Computed values

Crystal	Space group	System	Functional	Work function [eV]	experiment
rhombohedral tantalum diselenide (TaSe2)	#166	2D sheet, number of layers: 3	HSEsol	4.81	TaSe2 (P63/mmc): work function = 5.5 eV (film, 4 layers, in-situ ultraviolet photoemission)